DFT results

- WSeTe in P6_3mc, lattice fixed to that of ReSeTe: r2SCAN+D3(BJ) calculated minimum vertical band gap 0.986 eV
- C6H14P4O4Te2 in P-1, +2.4% biaxial strain in the (001) plane: r2SCAN+D3(BJ) calculated minimum vertical band gap 0.822 eV
- Ga4Al2N5P in Cm, at 6 GPa: mTASK calculated minimum vertical band gap 1.113 eV
- SrCaCu2As2 in P-3m1: rSCAN (remark: doubtful: the gap is so narrow that the bands may be crossed or inverted) calculated minimum vertical band gap 0.677 eV
- RbGaHf2O6 in P4/mmm: HSE06 hybrid DFT calculated minimum vertical band gap 3.514 eV
- Na2YBiTe4 in P2/m: DFT (PBEsol) calculated minimum vertical band gap 1.438 eV
- C28H12F4N4O2S2 in P-1, at 4 GPa: HSEsol calculated minimum vertical band gap 0.803 eV
- In3Al2PSb4 in C2: HSE06 hybrid DFT calculated minimum vertical band gap 1.135 eV, orientationally averaged effective hole mass (harmonic average) 0.143 mₑ
- CN2OSe2 in P2_12_12_1, at 2 GPa: HSE06+D3(BJ) calculated minimum vertical band gap 1.777 eV
- Ga4Al2P3As3 in Pm, uniaxially strained by +3.6% along [100]: GW (G₀W₀@PBE) calculated minimum vertical band gap 1.793 eV
- C20H14N2O8 in P-1: HSE06+D3(BJ) calculated minimum vertical band gap 2.242 eV
- Ag2CdZn3Ga2S8 in P1, at 8 GPa: DFT (PBEsol) calculated minimum vertical band gap 1.660 eV
- delafossite AgInO2 in R-3m, biaxially strained by -3% in the (11-20) plane: HSE06 hybrid DFT calculated minimum vertical band gap 2.792 eV, E_strain 23.61 meV atom⁻¹, mean biaxial stress (tension positive) -8.653 GPa; vs measured: unstrained AgInO2 (3-layer polytype, R-3m): smallest direct gap = 3.0 eV (powder, diffuse reflectance)
- Sr2CdO2I2 in C2/m: rVV10 calculated minimum vertical band gap 2.833 eV
- Ba2MgSeO6 in Fm-3m, biaxially strained by -2.4% in the (001) plane: HSE06 hybrid DFT calculated minimum vertical band gap 2.670 eV, median energy of optical transitions 11.59 eV
- SrHOCl in P6_3mc, biaxially strained by +2.25% in the (11-20) plane: HSE06 hybrid DFT calculated minimum vertical band gap 6.410 eV, orientationally averaged effective hole mass (harmonic average) 1.790 mₑ, E_strain 3.277 meV atom⁻¹, mean biaxial stress (tension positive) 1.335 GPa
- Rb2SiSb2 in Ibam: r2SCAN+D3(BJ)-ATM calculated minimum vertical band gap 1.019 eV
- AgGaSe2 in P3m1: HSE06 hybrid DFT calculated minimum vertical band gap 1.045 eV; vs measured: AgGaSe2 (I-42d): band gap = 1.83 eV (direct)
- CsBiSSe in R3m: DD-r2SCANH calculated minimum vertical band gap 2.494 eV
- Ba3Sc2Bi4 in C2/m: r2SCANh calculated minimum vertical band gap 1.159 eV
- B2PAs in R3m: DD-PBE0 calculated minimum vertical band gap 3.520 eV
- BaCa2NP in P4/mmm: HSE06 hybrid DFT calculated minimum vertical band gap 0.496 eV
- TeAsI in P2_1/m: DFT-LDA calculated minimum vertical band gap 0.891 eV
- alpha-N in Pa-3, at 2 GPa: HSE06+D3 (remark: doubtful: the pseudopotential, basis or grid may have caused an error) calculated minimum vertical band gap 9.202 eV; vs measured: N2 (Pa-3): optical gap = 8.5 eV (film, 6 K, VUV absorption)
- Mg3Pb3Se5Te in P3m1, on the lattice of Mg3Cd3Se5Te: PBEsol0 calculated minimum vertical band gap 2.220 eV
- GeC in P3m1, at 6 GPa: AM05 calculated minimum vertical band gap 3.392 eV
- CsKInBi in R3m: DFT (PBEsol) calculated minimum vertical band gap 0.752 eV
- C26H18N4Ni in Cmc2_1, at 3 GPa: DFT-LDA calculated minimum vertical band gap 1.066 eV
- SiTe in Cmc2_1: SCAN0 calculated minimum vertical band gap 1.958 eV
- scheelite-type RbReO4, biaxially strained by +3% in the (100) plane: PBEsol0 calculated minimum vertical band gap 6.441 eV
- C5H5Br5 in P2_1/c: PBEsol0 calculated minimum vertical band gap 5.649 eV
- Y2Ga4ScAlN8 in Amm2, uniaxially strained by -3% along [001]: AM05 calculated minimum vertical band gap 1.705 eV